| compound | space group | case | method | result | expt. |
|---|---|---|---|---|---|
| V3Si5P | C2 | - | r2SCAN | shear elastic modulus 164.1 GPa; E-modulus 381 GPa | - |
| Cs2NiF5 | P4/mmm | element: Ni | PBEsol+U+V (U and V by linear response) | largest atomic magnetic moment from PBEsol+U+V 0.87 μ_B | - |
| Cs3Fe2W9O30 | P1 | - | r2SCAN+U | cell volume per atom 15.3 Å³ per atom | - |
| triclinic IrTe2 | P-1 | - | r2SCAN+rVV10 | cell volume per atom 24.4 Å³ per atom | IrTe2 (C2): volume 23.77 Å³/atom (100 K, diffraction) |
| Ac3Pd4Bi | Pmmm | - | r2SCAN | DOS at EF 0.49 per eV per atom | - |
| K3VF5 | P63/mcm | - | r2SCAN+U | largest site-resolved magnetic moment 2.26 μ_B; net magnetization 0.00 T; lowest energy among non-FM spin configurations, referenced to FM -18 meV per magnetic atom | - |
| KLuS2 | R-3m | - | HSE06 | magnetic moment per atom 0.00 μ_B/atom | - |
| Tl3NbS4 | I-43m | - | PBE | magnetic moment per atom 0.00 μ_B/atom | - |
| CsTlO2 | R3m | - | r2SCAN | magnetic moment per atom 0.00 μ_B/atom | - |
| 1144-type KCaFe4As4 | - | - | r2SCAN+rVV10 | magnetic moment per atom 0.00 μ_B/atom | - |
| Sc2Ir5Si2B | P4/mbm | - | r2SCAN | ΔEf -0.67 eV/atom | - |
| NaMoF4 | P2/c | - | PBE | largest site-resolved magnetic moment 0.75 μ_B; net magnetization 0.00 T; lowest energy among non-FM spin configurations, referenced to FM -238 meV per magnetic atom | - |